{"formula": "RuCo3Si4", "sg": "R3", "case": "+1.8% shear strain between [1-100] and [0001]", "xc": "DFT (PBEsol)", "mean distance to the closest neighbouring atom [Å]": 2.306, "shortest Co–neighbor distance in the first coordination shell [Å]": 2.281, "maximum first-shell bond length around cobalt [Å]": 2.809}
{"formula": "cubic In", "sg": "Im-3m, No. 229", "xc": "DFT (PBE)", "electronic DOS in a window of about ±0.2 eV centered on the Fermi energy [states/eV per atom]": 0.501, "Fermi-surface average of vF [10⁵ m/s]": 13.89, "stiffness matrix element C11 [GPa]": 34.17, "stiffness matrix element C12 [GPa]": 35.14, "stiffness matrix element C44 [GPa]": 9.20}
{"formula": "TaNbAl6", "sg": "C2/m", "case": "at 2 GPa", "xc": "DFT (LDA)", "electronic DOS in a window of about ±0.2 eV centered on the Fermi energy [states/eV per atom]": 0.133}
{"formula": "SnSSe", "sg": "C2/m", "xc": "LDA (VWN)", "theoretical VBM–CBM gap [eV]": 0.57, "observed": "SnSSe (alloy, P-3m1): band gap = 1.59 eV (nanostructure, diffuse reflectance)"}
{"formula": "triclinic NiSb2F12", "sg": "P-1, No. 2", "xc": "DFT (LDA)", "average volume per atom [Å³ per atom]": 11.9}
{"formula": "orthorhombic Gd2GeSi3", "sg": "Pnma, No. 62", "xc": "PBE+U", "length of lattice vector a [Å]": 8.609, "unit-cell edge length b [Å]": 6.097, "lattice constant c [Å]": 9.513}
{"formula": "GaSe", "case": "sheet", "xc": "DFT (LDA)", "theoretical VBM–CBM gap [eV]": 2.11}
{"formula": "trigonal Mg3Sb2", "xc": "DFT (PBEsol)", "average volume per atom [Å³ per atom]": 25.8, "observed": "volume = 26.18 Å³/atom (diffraction)"}
{"formula": "rhombohedral B2NP", "sg": "R3m, No. 160", "case": "-1% (0001) biaxial strain", "xc": "DFT (PBE)", "length of lattice vector a [Å]": 2.885, "lattice constant c [Å]": 14.50, "mass density [g/cc]": 3.173, "mean distance to the closest neighbouring atom [Å]": 1.687, "shortest N–neighbor distance in the first coordination shell [Å]": 1.584, "maximum first-shell bond length around nitrogen [Å]": 1.737}
{"formula": "YGa3", "sg": "Pm-3m", "case": "on the lattice of YAl3", "xc": "rSCAN", "electronic DOS in a window of about ±0.2 eV centered on the Fermi energy [states/eV per atom]": 0.417}
{"formula": "trigonal Cd3ZnS4", "sg": "P3m1, No. 156", "case": "+2.4% (0001) biaxial strain", "xc": "DFT (LDA)", "orientationally averaged effective hole mass (harmonic average) [m_0]": 0.320, "strain energy [meV/atom]": 8.085, "mean in-plane stress (negative in compression) [GPa]": 2.502}
{"formula": "trigonal SnGe5Si2", "sg": "P3m1, No. 156", "case": "P3m1 ordered phase, 30% dissimilar pairs", "xc": "DFT (LDA)", "remark": "doubtful: it includes the strain energy of another functional's geometry", "relative energy vs. the P3m1 ordering with 20% heteroatomic pairs [meV/atom]": 0.438}
{"formula": "orthorhombic GaAlAs2", "sg": "Pmn21, No. 31", "xc": "PET-MAD-S 1.6 (machine-learned potential)", "average volume per atom [Å³ per atom]": 22.9}
{"formula": "hexagonal CdTe", "case": "under 1 GPa pressure", "xc": "vdW-DF-cx", "theoretical VBM–CBM gap [eV]": 0.90, "observed": "CdTe (P63mc): band gap = 1.47 eV (film, UV-Vis absorption)"}
{"formula": "orthorhombic PbHf3Se8", "sg": "Cmmm, No. 65", "xc": "DFT (r2SCAN)", "remark": "doubtful: it includes the strain energy of another functional's geometry", "formation energy per atom [eV atom⁻¹]": -1.07}
{"formula": "tetragonal CuRhO2", "sg": "I41/amd, No. 141", "xc": "revPBE", "remark": "without LO-TO splitting", "ω_max(Γ) [cm-1]": 455}
{"formula": "orthorhombic Ca3Ce3Sn2", "sg": "Pmmm, No. 47", "xc": "PET-OMat-S (machine-learned potential)", "formation energy per atom [eV atom⁻¹]": -0.29}
{"formula": "Te", "sg": "P4/mmm", "xc": "DFT (PBEsol)", "electronic DOS in a window of about ±0.4 eV centered on the Fermi energy [states/eV per atom]": 0.572}
{"formula": "monoclinic SnSiO4", "sg": "C2, No. 5", "case": "+3% uniaxial deformation along [001], cell otherwise fixed", "xc": "MS2", "electron effective mass m* [m_0]": 0.64}
{"formula": "BiSbI6", "case": "isolated sheet, ε = +2% along the shortest lattice translation, zero transverse strain", "xc": "DFT (LDA)", "remark": "doubtful", "orientationally averaged effective hole mass (harmonic average) [m_0]": 1.525}
{"formula": "tetragonal HfZr2TiO8", "sg": "I-4, No. 82", "case": "+1% (001) biaxial strain", "xc": "MACE-MPA-0+D3(BJ) (machine-learned potential)", "average volume per atom [Å³ per atom]": 11.3}
{"formula": "rhombohedral Na2TaNbO6", "sg": "R3, No. 146", "xc": "SevenNet-l3i5 (machine-learned potential)", "B0 [GPa]": 109}
{"formula": "tetragonal Zn2SSe", "sg": "P-4m2, No. 115", "xc": "GLLB-SC", "orientationally averaged effective hole mass (harmonic average) [m_0]": 0.333}
{"formula": "rhombohedral ReLi2Cl6", "sg": "R-3, No. 148", "xc": "r2SCAN+rVV10", "remark": "not the ground state", "net magnetization [μB per atom]": 0.33}
{"formula": "orthorhombic YGe3", "sg": "Cmcm, No. 63", "xc": "DFT (r2SCAN)", "average volume per atom [Å³ per atom]": 20.7}
{"formula": "tetragonal SnO2", "sg": "P42/nmc, No. 137", "case": "in the unit cell of ZrO2", "xc": "PBEsol+SOC", "remark": "without LO-TO splitting", "ω_max(Γ) [cm-1]": 691, "observed": "unstrained SnO2 (rutile, P42/mnm): highest zone-centre phonon = 782 cm⁻¹ (single crystal, B2g)"}
{"formula": "tetragonal Hg2SSe", "sg": "P-4m2, No. 115", "case": "+1% (001) biaxial strain", "xc": "PBEsol+D3", "strain energy [meV/atom]": 0.500, "mean in-plane stress (negative in compression) [GPa]": 0.335}
{"formula": "trigonal CdZnSSe", "sg": "P3m1, No. 156", "xc": "DFT (PBEsol)", "theoretical direct gap Eg,dir [eV]": 0.472, "observed": "Cd0.5Zn0.5S0.5Se0.5 (wurtzite, P63mc): band gap = 2.45 eV (film, 300 K, optical transmission)"}
{"formula": "rhombohedral BiOF", "sg": "R-3m, No. 166", "xc": "DFT (PBEsol)", "lowest ω_opt(Γ) (< 0 if imaginary) [cm-1]": 63.21, "relative permittivity εr (electronic contribution, averaged over directions)": 4.757, "long-wavelength refractive index n∞ averaged over polarisation directions": 2.181, "ne − no": -0.174, "observed": "BiOF (zavaritskite, P4/nmm): refractive index = 2.213 (at 589 nm)"}
{"formula": "sphalerite (ZnS)", "case": "-3.6% biaxial strain in (001), no Poisson relaxation", "xc": "DFT (PBE)", "strain energy [meV/atom]": 29.42, "mean in-plane stress (negative in compression) [GPa]": -6.572}
{"formula": "orthorhombic Pb3HfZr2O9", "sg": "Cmmm, No. 65", "xc": "DFT (PBEsol)", "formation energy per atom [eV atom⁻¹]": -2.51}
{"formula": "BaCaF4", "sg": "R-3m", "xc": "DFT (PBE)", "remark": "doubtful", "orientationally averaged effective hole mass (harmonic average) [m_0]": 5.334}